DFT results

hexagonal Au1 Cd1 Tb1 (P6̄2m)
functional: r²SCAN
shear modulus G: 26 GPa
E: 72 GPa

rhombohedral sodium gadolinium sulfide (NaGdS₂) (R3̄m)
functional: r²SCAN
cell volume per atom: 23.2 A^3/atom
experiment: volume = 23.27 Å³/atom (diffraction)